Computed values

Cu3Au-type HfIr₃ by r2SCAN → bulk modulus 301 GPa [experimental value: bulk modulus 279 GPa (powder, high-pressure X-ray diffraction)]